Calculations on BaCr$_2$As$_2$ (space group I4/mmm) with DFT-PBE (remark: not the ground state) yield a total magnetic moment per atom of 0.95 Bohr magnetons per atom.
Calculations on the (110) face of c-boron arsenide (13.5 Å film) with PBE0@PBE yield a theoretical E$_g$^dir of 2.998 eV. In experiments on bulk BAs (F-43m), the smallest direct gap is 4.12 eV (298 K, ellipsometry).
Calculations on the (0001) face of C40 chromium disilicide (10.5 Å film) with DFT-HSE06 yield an ionization energy of 4.21 eV.
Calculations on the (010) face of CoNiAlAs (space group Pmc2$_1$) (17.1 Å film) with AM05 yield a work function of 4.12 eV.
Calculations on TiMoSi4 (space group F222) with PET-OMAD-S (machine-learned potential) yield a V/N of 13.5 Å3/atom.
Calculations on IrAuIn$_4$ (space group R$\bar{3}$m) with DFT-PBE yield a density of states N(E) averaged over approximately E$_F$ ± 0.2 eV of 0.433 states/eV per atom.
Calculations on the (100) surface of TiSnO4 (space group I-4m2) (5.8 Å film) with DFT-PBE yield a surface energy γ of 0.62 J/m^2.
With PBE+D3(BJ), we obtain for the (110) face of nantokite (copper(I) chloride) (9.6 Å film) (remark: doubtful: the cells may differ in a second way, such as a distortion that only some of them made, so their differences needn't come from the stated change) an electron affinity of 4.09 eV.
With DFT (LDA), we obtain for cadmium metagermanate (CdGeO$_3$) (space group R$\bar{3}$c) a V/N of 10.1 Å3/atom. Measurements on CdGeO3 (C2/c) find a volume of 12.98 Å³/atom (diffraction).
Calculations on neutral hydrogen at an interstitial site (H$_{i}$) in SiGe (space group P2$_1$) (32-atom cell, Ge-rich) with DFT (LDA) (remark: doubtful: it includes the strain energy of another functional's geometry) yield a ΔE$_f$ of 1.05 eV.
With DFT-PBEsol, we obtain for Ge4HfSn2SiO16 (space group P1) an average distance between Hf and its 4 nearest neighbours of 1.943 Å.
With DFT-PBEsol, we obtain for an aluminum atom occupying a zinc lattice site (Al$_{Zn}$) in TiPdCdZn (space group Pmm2) (25% Al) a density of states N(E) averaged over approximately E$_F$ ± 0.4 eV of 0.733 states/eV per atom.
Calculations on cubic barium stannate (space group Pm$\bar{3}$m) with DFT-PBEsol yield a unit-cell edge length a of 4.131 Å. Experimentally, it has a = 4.117 Å (cubic).
With DFT-PBEsol, we obtain for CaPd$_2$As$_2$ (space group I4/mmm) a V/N of 18.6 Å3/atom.
Calculations on the (110) surface of beta-LiAl (space group Fd-3m) (6.7 Å film) with DFT (LDA) yield a theoretical band gap of 0.00 eV. When bulk LiAl (NaTl type, Fd-3m) is measured, the band gap is 0 eV (metallic, no gap).
With LAK, we obtain for a germanium atom occupying a gallium lattice site (Ge$_{Ga}$) in corundum-type gallium oxide (25% Ge) (remark: doubtful: the moment doesn't fit the electron count, so bands are partly filled on this k-mesh) a M$_{tot}$ per cell of 0.750 μB and a largest local spin magnetic moment μ$_{spin}$ of 0.272 μB.
Calculations on a neutral In vacancy (site 3 of 3) in InAlN2 (space group Cm) (36-atom cell, from the pure elements) with SevenNet-l3i5 (machine-learned potential) yield a ΔE$_f$ of 5.94 eV.
Calculations on the (100) face of rutile-type ruthenium dioxide (4.5 Å film) with AM05 yield a work function of 5.31 eV. Experimentally, RuO2 (P42/mnm) has a work function of 4.9 eV.
Calculations on a gallium atom occupying a silicon lattice site (Ga$_{Si}$) (next to 1 Ge and 3 Si) in Si$_2$CGe (space group P3m1) (12.5% Ga) with PBE+D3 yield a density of states N(E) averaged over approximately E$_F$ ± 0.4 eV of 0.165 states/eV per atom.
Calculations on rhombohedral barium titanate with DFT-PBEsol yield a V/N of 12.9 Å3/atom. Measurements on it find a volume of 12.84 Å³/atom (diffraction).
Calculations on Ag$_4$BrCl$_3$ (space group Pm$\bar{3}$m) with DFT-HSE06 (remark: doubtful: it includes the strain energy of another functional's geometry) yield a formation energy referenced to the Fm$\bar{3}$m phases of AgCl and AgBr of 3.782 meV per atom.
Calculations on the (001) face of beta-tin silicon (9.8 Å film) with RPBE yield a work function of 4.44 eV. In experiments on Si (Fd-3m), the work function is 4.82 eV (single crystal, (001) face, clean 2x1 reconstructed surface, UPS).
With DFT-PBE, we obtain for MgZn$_2$HgSe$_4$ (space group Pmm2) a V/N of 26.1 Å3/atom.
With MS2, we obtain for an arsenic atom occupying a selenium lattice site (As$_{Se}$) in 1T-titanium diselenide (25% As) a density of states N(E) averaged over approximately E$_F$ ± 0.4 eV of 0.404 states/eV per atom.
Calculations on Cu substituting for Ni in Ni (space group Fm-3m) (1 in 27) with DFT-PBE yield a unit-cell edge length a of 3.522 Å, an average distance from the impurity site to the 12 nearest atoms of 2.500 Å and a relative change in volume per atom of 0.323 %.
With PBE+D4, we obtain for a neutral S-on-Al antisite in GaAlS3 (space group P-1) (30-atom cell) a M$_{tot}$ per cell of 1 μB and a largest local spin magnetic moment μ$_{spin}$ of 0.350 μB.
With DFT-r2SCAN, we obtain for the (110) face of TaVC$_2$ (space group P4/mmm) (8.6 Å film) a density of states N(E) averaged over approximately E$_F$ ± 0.2 eV of 0.512 states/eV per atom.
Calculations on a carbon atom occupying a nitrogen lattice site (C$_{N}$) (next to 2 Ge and 2 Si) in Ge$_3$Si$_3$N$_8$ (space group R$\bar{3}$m) (12.5% C) with PBE+D3 yield a theoretical maximum bandgap in the neighbourhood of the Fermi energy of 1.157 eV and a theoretical E$_{LUMO}$ − E$_{HOMO}$ of 0.000 eV.
With SCAN, we obtain for Ru$_3$Cu (space group P$\bar{6}$m2) a density of states N(E) averaged over approximately E$_F$ ± 0.4 eV of 0.732 states/eV per atom.
Calculations on RuCoNi (space group P3m1) with MACE-MPA-0 (machine-learned potential) yield a bulk modulus B of 228 GPa.
Calculations on the (100) face of AgLiS (space group Cmcm) (4.5 Å film) with DFT (LDA) yield a surface energy γ of 0.43 J/m^2.
Calculations on a neutral boron-site vacancy (V$_{B}$) in Re$_2$AlB$_2$ (space group Cmmm) (25-atom cell) with DFT (LDA) yield a density of states N(E) averaged over approximately E$_F$ ± 0.4 eV of 0.298 states/eV per atom.